Computed values

Q: What does DFT-r2SCAN give for Sr3Ti2VN6 (P4/nmm)?
A: The magnetic moment per atom is 0.00 μ_B/atom.

Task: estimate the DFT-r2SCAN result for Sr3TaO5 (No. 176).
Answer: theoretical band gap 0.46 eV

Task: estimate the DFT-r2SCAN result for YNiRuIrPdZn (No. 156).
Answer: E_form -0.44 eV/atom

Q: What does r²SCAN+rVV10 give for caesium antimony bromide (No. 164) (gap: G0W0, wavelength: 589, thickness: 500)?
A: The theoretical EP at the smallest direct gap is 2.20 eV.

Q: What does DFT-r2SCAN give for ScSe2 (C2/m)?
A: The mass density is 4.59 g/cm3, the E_hull (compound itself excluded from the hull) is 58 meV/atom and the atomisation energy per atom is 4.61 eV/atom.

Q: What does G₀W₀@r²SCAN (with r²SCAN's spin-orbit coupling added) give for BiAlO3 (No. 2)?
A: The theoretical smallest direct gap from G0W0 with spin-orbit coupling is 4.17 eV and the theoretical difference between the direct and fundamental band gaps (G0W0+SOC) is 0.05 eV.

Q: What does DFT-r2SCAN give for CaTiO3 (R3c)?
A: The bulk modulus B is 150 GPa.
Experimentally, CaTiO3 (orthorhombic perovskite, Pnma) has a bulk modulus of 181 GPa (300 K, high-pressure XRD equation of state).

Task: estimate the r²SCAN+rVV10 result for Mg2Fe2Se5 (No. 11).
Answer: atomic volume 22.3 A^3/atom

Task: estimate the DFT-r2SCAN result for diiron triselenide (No. 44).
Answer: largest atomic magnetic moment 3.39 μ_B, net magnetization 0.00 T and FM stabilisation energy against the most favourable competing order -508 meV per magnetic atom

Task: estimate the DFT-r2SCAN result for LiPaUO6 (No. 60).
Answer: electronic contribution to the dielectric constant from r2SCAN 5.93

Q: What does DFT-r2SCAN give for InMo2O2 (No. 166)?
A: The magnetic moment per atom is 0.00 μ_B/atom.

Q: What does r²SCAN+U fit to orders give for La5Ni3Fe3O18 (Cm)?
A: The Weiss constant from a fit to ordered spin states is 781 K.

Q: What does r²SCAN+U+rVV10 give for NiSn2O5 (Cc)?
A: The E_form is -1.72 eV/atom.

Q: What does DFT-r2SCAN give for La3B2 (No. 65)?
A: The atomic volume is 24.9 A^3/atom.

Q: What does DFT-r2SCAN give for Sc2ZrO5 (No. 36)?
A: The mass density is 4.01 g/cm3, the E_hull (compound itself excluded from the hull) is 22 meV/atom and the atomisation energy per atom is 7.29 eV/atom.

Task: estimate the PBEsol+DMFT at 600 K with a fixed double counting, paramagnetic result for TiCN2 (No. 166) (double counting: fixed, bands: pbesol, kelvin: 600).
Answer: charge gap of the paramagnetic DMFT solution 0.0 eV, mass renormalisation factor within DMFT 1.61, DMFT electronic specific heat coefficient per formula unit 5.3 mJ/(mol K²), maximum single-axis long-lived local moment of the paramagnetic phase from DMFT 0.47 μ_B and largest equal-time local moment ⟨m_z²⟩^(1/2) from dynamical mean-field theory (DMFT) 1.64 μ_B

Q: What does r²SCAN+rVV10 give for Zn2InCrS5 (No. 8)?
A: The E_form is -0.91 eV/atom.

Task: estimate the DFT-r2SCAN result for the (01-13) surface of Sr2Th4H13 (P3m1).
Answer: surface energy per unit area 0.91 J/m²

Q: What does DFT-r2SCAN give for the (1 0 1) surface plane of Fe9Si (No. 88)?
A: The surface energy per unit area is 2.51 J/m².

Task: estimate the r²SCAN+U result for Ca3Ti2O6 (C2/m).
Answer: mass density 3.68 g/cm3 and E_hull (compound itself excluded from the hull) 156 meV/atom

Q: What does rev-vdW-DF2 give for CuNb2Br2F12 (No. 2) (remark: the magnetic order is undecided)?
A: The magnetic moment per atom is 0.05 μ_B/atom.

Q: What does DFT-r2SCAN give for Al2SiC2 (No. 156) (NM calculation)?
A: The E_form is -0.12 eV/atom.

Task: estimate the DFT-r2SCAN result for CaMg7Si4 (No. 215).
Answer: mass density 2.00 g/cm3 and atomisation energy per atom 2.95 eV/atom

Task: estimate the DFT-r2SCAN result for TiCu2Au (Pmmn).
Answer: bulk modulus B 162 GPa

Q: What does DFT-r2SCAN give for Co2O(AsO4) (No. 15)?
A: The mass density is 4.92 g/cm3, the E_hull (compound itself excluded from the hull) is 73 meV/atom and the atomisation energy per atom is 4.58 eV/atom.

Q: What does r²SCAN+U give for BaNi2SiO6 (No. 166) (remark: the magnetic order is undecided)?
A: The magnetic moment per atom is 0.04 μ_B/atom.

Q: What does DFT-r2SCAN give for Ca3Sb (No. 12) (remark: the magnetic order is undecided)?
A: The largest atomic magnetic moment is 0.08 μ_B, the net magnetization is 0.01 T and the abs(P(EF)) is 9 %.

Q: What does DFT-r2SCAN give for Li2SrIn2Ge2 (R-3m)?
A: The E_form is -0.47 eV/atom.

Q: What does r²SCAN+U give for Cu5O4 (No. 2)?
A: The E_hull (compound itself excluded from the hull) is 43 meV/atom.

Task: estimate the r²SCAN+rVV10 result for AgRuO(PO4) (No. 62).
Answer: largest atomic magnetic moment 0.74 μ_B, net magnetization 0.00 T and FM stabilisation energy against the most favourable competing order -125 meV per magnetic atom

Task: estimate the r²SCAN+rVV10 result for Sn2SiO4 (No. 3).
Answer: mass density 5.14 g/cm3, E_hull (compound itself excluded from the hull) 37 meV/atom and atomisation energy per atom 5.42 eV/atom

Q: What does DFT-r2SCAN give for Zr2GeN4 (No. 11)?
A: The atomic volume is 12.7 A^3/atom.